Calculated properties

DFT (LDA) predicts that Mn2C (Pnnm, orthorhombic) (spins 90° spiral) has a mean density of states in a window of roughly ±0.4 eV centred on E_F of 1.279 states/eV per atom and a largest local spin magnetic moment μ_spin of 0.000 Bohr magnetons. In the lab, C7H6N2 (P21) shows a volume of 9.55 Å³/atom (110 K, diffraction). r2SCAN+D3(BJ) gives C7H6N2 (P2_1, monoclinic) a cell volume per atom of 9.2 A^3/atom. In the lab, unstrained La2Fe2O3S2 (body-centred tetragonal layered oxychalcogenide, I4/mmm) shows a = 4.044, c = 17.895 Å (300 K, neutron powder diffraction). DFT-r2SCAN predicts that La2Fe2O3S2 (I4/mmm, tetragonal) (+1.2% uniaxial strain along [110]) has a lattice parameter a of 4.043 angstrom, a lattice parameter c of 17.90 angstrom, a crystal density of 5.692 g/cm3, an average nearest-neighbor distance ⟨d_NN⟩ of 2.307 angstrom, a shortest bond length from O to its first coordination sphere of 2.022 angstrom and a longest center-to-vertex distance in the O coordination polyhedron of 2.369 angstrom. GAM gives KCaTa2O6 (Cmmm, orthorhombic) a mean density of states in a window of roughly ±0.2 eV centred on E_F of 0.189 states/eV per atom. DFT-r2SCAN gives SrSbAsO6 (P-31m, trigonal) a computed E_g of 3.50 eV. PET-OMat-S (machine-learned potential) predicts that LuCrB4 (Cmmm, orthorhombic) has a B_0 of 218 GPa. rVV10 predicts that VHf2SeS5 (Cm) (at 2 GPa) has a lattice parameter a of 6.162 angstrom, a b of 10.64 angstrom, a lattice parameter c of 5.685 angstrom, a crystal density of 5.769 g/cm3, an average nearest-neighbor distance ⟨d_NN⟩ of 2.461 angstrom and a shortest bond length from V to its first coordination sphere of 2.416 angstrom. DFT-HSE06 gives Pt3CuAl2 (P3m1, trigonal) a B_0 of 172 GPa. DFT-HSE06 gives LaYNi4Si4 (Cmmm) a mean density of states in a window of roughly ±0.2 eV centred on E_F of 0.449 states/eV per atom. DFT-HSE06 predicts that NiOF3 (C2/m, monoclinic) (remark: doubtful: the run may have ended in a false, metastable or unconverged electronic or spin state) has a largest local spin magnetic moment μ_spin of 1.176 Bohr magnetons. DFT-HSE06 predicts that BeHg2SSe2 (Cmc21) has a computed E_g^dir of 1.306 eV and a reciprocal of the direction-averaged inverse hole effective mass of 0.249 m_e. r2SCAN+rVV10 predicts that PtSnSe3 (P1) (Cm order) has a crystal density of 7.696 g/cm3 and an average nearest-neighbor distance ⟨d_NN⟩ of 2.532 angstrom.